DFT results

Formula & Space group & System & Theory & Remark & Atomic volume [Å³/atom] & experiment \\
\hline
ZrTaTi6Si8 & Pmm2 & at 4 GPa & r2SCAN & - & 14.6 & - \\
Sn3HfSe8 & Pm-3m & 4 GPa & PET-MAD-S 1.6 (machine-learned potential) & - & 23.8 & - \\
VCoSi & F-43m & - & PET-OMat-S+D3(BJ) (machine-learned potential) & - & 12.9 & VCoSi (Pnma): volume 12.23 Å³/atom (293 K, diffraction) \\
RuHfSr2O6 & I4/m & - & SCAN & doubtful & 12.8 & - \\
wurtzite MgO & P6_3mc & - & revPBE & - & 12.5 & MgO (Fm-3m): volume 9.35 Å³/atom (300 K, diffraction) \\
LiSr4Mg & I422 & - & MACE-MPA-0 (machine-learned potential) & - & 43.2 & - \\
Al2NiTi & I4/mmm & - & PBE & - & 14.2 & - \\
In4Sb3P & P-43m & - & PBEsol & - & 32.1 & - \\
GaIn3Se2S2 & P3m1 & (0001) biaxial strain, ε = +1.5% & rev-vdW-DF2 & - & 27.8 & - \\
Ta5Al2C3 & R-3m & - & r2SCAN & - & 13.7 & - \\
MoW3O12 & P4mm & - & LDA & - & 13.6 & - \\
CdI2-type SnSe2 & - & - & LDA & - & 24.5 & volume 25.64 Å³/atom (diffraction) \\
SnHfZn2N4 & Pc & 16 GPa & PBE & - & 12.6 & - \\
Si5C3Ge2 & R3m & - & PBEsol & - & 13.5 & - \\
As & Pm-3m & - & LDA & - & 19.1 & As (R-3m): volume 21.30 Å³/atom (4 K, diffraction) \\
Zn4MgO5 & I-4m2 & -2.25% uniaxial strain parallel to [001] & PBEsol & - & 11.8 & - \\
Ga5PAs4 & I-4 & (001) biaxial strain, ε = -0.75% & PET-OMat-S (machine-learned potential) & - & 23.0 & - \\
AlSc5N6 & C2/m & +0.75% uniaxial strain parallel to [100] & PBEsol & - & 10.8 & - \\
Ga2In3P5 & R3m & (0001) biaxial strain, ε = -4.5% & SevenNet-0 (machine-learned potential) & - & 22.8 & - \\
MoTiN2O2 & C2/m & (010) biaxial strain, ε = +1% & PBEsol & - & 12.6 & - \\
Al2CuPtRu2 & P4/mmm & - & r2SCAN & - & 13.4 & - \\
BaSrZrNbO6 & P4mm & -2.4% biaxial strain in the (100) plane & PET-OMAD-S (machine-learned potential) & - & 13.3 & - \\
Ta3LaSr3O12 & R3m & - & SevenNet-0 (machine-learned potential) & - & 13.5 & - \\
LiNaO & P6_3/mmc & - & PBE & - & 11.0 & - \\